First-principles data

CuInTe2 (P3m1), (11-20) surface, 4.4 Å film by DFT-PBE → surface energy σ 0.18 J/m^2
GeSb<sub>2</sub>S<sub>4</sub> (#160), neutral O<sub>i</sub>, 28-atom cell, from the pure elements by DFT-r2SCAN (remark: doubtful: it includes the strain energy of another functional's geometry) → ΔE<sub>f</sub> -1.43 eV
LaNi2Ge2 (I4/mmm), (100) surface, 8.3 Å film by DFT-PBEsol → work function Φ 3.94 eV
MoMnN<sub>2</sub>(11-20) surface (#194), 4.2 Å film by DFT (LDA) (remark: doubtful) → largest local spin magnetic moment μ<sub>spin</sub> 0.383 μ_B
ZnSn3O4 (I4mm), sheet, 2 layers by PBE+D3(BJ)+U (remark: doubtful) → E<sub>vac</sub> − E<sub>VBM</sub> 5.10 eV
hexagonal CdTe(11-20) surface, 11.7 Å film by DFT-r2SCAN → calculated smallest valence-to-conduction band gap at the same k-point 1.927 eV [expt.: CdTe (P63mc): band gap 1.47 eV (film, UV-Vis absorption)]
Nb<sub>2</sub>TaSb (#40) by DFT-PBE → volume 18.5 Å³/atom
Al<sub>3</sub>Ga<sub>3</sub>NP<sub>5</sub> (#8), neutral Al<sub>Ga</sub> (next to 2 N and 2 P), 36-atom cell by DFT-PBE → average outward displacement of the defect's nearest neighbors -0.076 Å, largest displacement of a host atom 0.120 Å
VScB<sub>2</sub>(100) surface (#31), 9.2 Å film by DFT-PBEsol → work function Φ 3.61 eV
Pt<sub>6</sub>GeGa<sub>2</sub> (#174) by DFT-PBEsol → volume 15.2 Å³/atom
TiO<sub>2</sub> (#180) by PBEsol+U → calculated largest energy gap near the Fermi level 3.773 eV, calculated gap between the highest occupied and lowest unoccupied levels 3.773 eV [expt.: TiO2 (anatase, I41/amd): band gap 3.2 eV]
KO<sub>3</sub>Br(11-20) surface (#160), 14.8 Å film by DFT-PBEsol → conduction band minimum below the vacuum level 2.59 eV
GaAlN2 (P3m1), C substituting for N (next to 1 Al and 3 Ga), under -2% of biaxial strain in the (0001) plane, 1 in 18 by DFT-PBEsol (remark: doubtful: the moment doesn't fit the electron count, so bands are partly filled on this k-mesh) → net spin magnetization integrated over the cell 0.776 μ_B, largest local spin magnetic moment μ<sub>spin</sub> 0.171 μ_B
ordered AlAs<sub>0.75</sub>P<sub>0.25</sub> (#215) by DFT (LDA) → volume 21.8 Å³/atom
SnGe<sub>2</sub>N<sub>4</sub> (#11) by DFT-PBEsol (remark: doubtful) → static dielectric constant 13.2
Bi2O2Se (I4/mmm), neutral O vacancy, 25-atom cell by PBE0 → calculated gap between the highest occupied and lowest unoccupied levels 1.711 eV
ordered In<sub>0.2</sub>Ga<sub>0.8</sub>Sb(11-20) surface (#160), 4.4 Å film by DFT-PBEsol → calculated energy band gap 0.94 eV
pyrite-type SiP2 (Pa-3), B substituting for P, 1 in 16 by DFT-PBE (remark: doubtful: it includes the strain energy of another functional's geometry) → substitutional energy 1.70 eV
BaPCl (Cc) by DFT-PBEsol → reciprocal of the direction-averaged inverse hole effective mass 1.101 m_0, G<sub>Hill</sub> 11.80 GPa, polycrystalline Young's modulus (Hill) 31.77 GPa, polycrystalline Poisson's ratio ν (Hill average) 0.346, polycrystalline longitudinal elastic wave velocity v<sub>l</sub> 3.617 km s⁻¹
Rb2LiInCl6 (R-3m) by vdW-DF → m<sub>e</sub>* 0.80 m_0
Ni<sub>2</sub>Pt<sub>3</sub>Co(110) surface (#123), 5.7 Å film by DFT-PBEsol → work function Φ 5.36 eV
Al<sub>3</sub>Cu<sub>3</sub>Ru<sub>4</sub>(100) surface (#12), 21.8 Å film by DFT-PBEsol → electronic DOS in a window of about ±0.2 eV centered on the Fermi energy 0.779 states/eV per atom
1T-Nb2CS2 (P-3m1), sheet, 3 layers by rSCAN → electronic DOS in a window of about ±0.2 eV centered on the Fermi energy 0.271 states/eV per atom
zinc-blende Si<sub>0.5</sub>Ge<sub>0.5</sub>(110) surface, 7.9 Å film, hydrogen-capped by DFT-PBEsol → conduction band minimum below the vacuum level 3.40 eV
ordered Ge<sub>0.5</sub>Si<sub>2.5</sub>N<sub>4</sub> (#6), S<sub>N</sub> (site 3 of 8), 1 in 16 by DFT-PBE → net spin magnetization integrated over the cell 1 μ_B, largest local spin magnetic moment μ<sub>spin</sub> 0.046 μ_B
AgAu<sub>6</sub>(001) surface (#12), 12.7 Å film by DFT-PBEsol (remark: doubtful: the k-mesh, or the interpolation on it, may be too coarse) → electronic DOS in a window of about ±0.2 eV centered on the Fermi energy 0.296 states/eV per atom
Sb<sub>2</sub>Te<sub>3</sub>, P<sub>Te</sub> (3-fold site) in a sheet, 16.7% P by DFT-PBE (remark: doubtful) → work function Φ 5.01 eV
A15 Nb3Pb (Pm-3n) by DFT-PBE (remark: doubtful) → electronic DOS in a window of about ±0.4 eV centered on the Fermi energy 1.070 states/eV per atom
BiIn<sub>2</sub>P (#99) by DFT-PBEsol → volume 25.5 Å³/atom
CuAu<sub>4</sub>(001) surface (#12), 17.5 Å film by DFT-PBE → surface energy σ 0.72 J/m^2 [expt.: Cu0.2Au0.8 (alloy): mean surface energy 1.14 J/m² (1123 K)]
MoTa, (010) slab, about 14 Å thick ({110} on the underlying cubic axes), with Ti for the outermost Ta by DFT-PBEsol → work function Φ 4.58 eV
In4Ga2P3Sb3 (Cm) by MACE-MPA-0 (machine-learned potential) → volume 28.8 Å³/atom